Simulation summary

Experiment gives unstrained LaCuO2 (R-3m) a volume of 18.10 Å³/atom (diffraction). DFT-r2SCAN gives delafossite LaCuO2 in R-3m ((10-10) biaxial strain, ε = +1.6%) an atomic volume of 18.4 Å³ per atom.
PET-OMat-S+D3(BJ) (machine-learned potential) gives Nb2Os3Sn2 in R3m (-3% uniaxial deformation along [0001]) an atomic volume of 17.5 Å³ per atom.
DFT-r2SCAN predicts that Zn2Ge2PAs3 in Amm2 has an atomic volume of 22.0 Å³ per atom.
DFT-r2SCAN gives Si5Ge6C in P3m1 (+0.75% uniaxial strain along [0001]) an atomic volume of 20.0 Å³ per atom.
MACE-MPA-0 (machine-learned potential) predicts that MnCo2Ni9 in P4/mmm has an atomic volume of 11.1 Å³ per atom.
HSE06+D3 gives Ga2IBr in C2/m ((001) biaxial strain, ε = -0.8%) an atomic volume of 35.5 Å³ per atom.
DFT-PBEsol predicts that PdPb4 in Ccce has an atomic volume of 26.8 Å³ per atom.
DFT-PBEsol gives TiHf5NiPt in Pmm2 an atomic volume of 18.1 Å³ per atom.
DFT-r2SCAN gives Zr4NiGaN2 in P-6m2 ((0001) biaxial strain, ε = -0.75%) an atomic volume of 15.4 Å³ per atom.
DFT-PBEsol gives Pb2SnZnTe4 in P4/mmm an atomic volume of 30.3 Å³ per atom.
DFT-HSE06 predicts that Y5NiSe4 in I4/m ((001) biaxial strain, ε = +2.4%) has an atomic volume of 24.6 Å³ per atom.
PET-OMat-S (machine-learned potential) predicts that Y3Cu4Al2 in C2/m has an atomic volume of 19.2 Å³ per atom.
PET-MAD-S 1.6 (machine-learned potential) gives WSe3 in C2/m (remark: doubtful) an atomic volume of 23.0 Å³ per atom.
DFT-r2SCAN predicts that CdSrPBr in R3m has an atomic volume of 29.1 Å³ per atom.
DFT-HSE06 gives Nb3Al2Mo4 in P-3m1 (-4.5% uniaxial deformation along [1-100]) an atomic volume of 16.0 Å³ per atom.
DFT-PBEsol gives Zn7Ni in Fm-3m an atomic volume of 13.1 Å³ per atom.